First-principles data

DFT (r2SCAN) gives Mg4Mn4Si3Ge in I4mm (+1% uniaxial strain along [110]) (remark: not the ground state; doubtful: the cells may be in different spin or electronic states, so their differences needn't come from the stated change; without LO-TO splitting) a maximum zone-center phonon frequency (no LO-TO splitting) of 342 cm⁻¹.
OFR2 predicts that RuCu<sub>3</sub>Al<sub>4</sub> in P4/mmm, #123 has a volume of 13 Å³/atom.
hybrid DFT (HSE06) gives ScZrBi in I4/mmm, #139 a volume of 24 Å³/atom.
DFT-LDA gives V<sub>2</sub>CSn MAX phase a volume of 13 Å³/atom.
hybrid DFT (HSE06) gives SnHg<sub>4</sub>Se<sub>5</sub> in I-4, #82 (at the lattice parameters of SnCd<sub>4</sub>Se<sub>5</sub>) a lowest ω<sub>opt</sub>(Γ) (< 0 if imaginary) of 19.62 cm⁻¹.
DFT (PBEsol) gives ZrSc7Sb4 in I-42m a DOS near E<sub>F</sub> (about ±0.4 eV) of 0.849 states/eV per atom.
SevenNet-l3i5 (machine-learned potential) gives Lu<sub>3</sub>AgO<sub>6</sub> in P-1, #2 a lowest ω<sub>opt</sub>(Γ) (< 0 if imaginary) of 87.23 cm⁻¹.
HISS predicts that ordered GaP<sub>0.5</sub>Sb<sub>0.5</sub> in P3m1, #156 (remark: doubtful) has a calculated band gap of 0.2 eV.
HISS+SOC gives ScHfZr<sub>2</sub> in P4/mmm, #123 a DOS near E<sub>F</sub> (about ±0.2 eV) of 1.128 states/eV per atom and an average Fermi velocity of 2.592 10⁵ m/s.
PET-OMAD-S (machine-learned potential) predicts that B1 silver(I) chloride (-0.8% [111] uniaxial strain) has a volume of 20 Å³/atom. Measurements on unstrained AgCl (Fm-3m) find a volume of 21.33 Å³/atom (diffraction).
hybrid DFT (HSE06) predicts that hexagonal-diamond germanium in P6<sub>3</sub>/mmc, #194 (-1.5% [1-100] uniaxial strain) has a calculated min. direct gap of 0.330 eV.
r2SCAN+SOC gives LaEr2In in P4/mmm a maximum spin magnetic moment on a single atom of 2.745 μ_B and a max. abs. orbital moment on a single atom of 1.055 μ_B.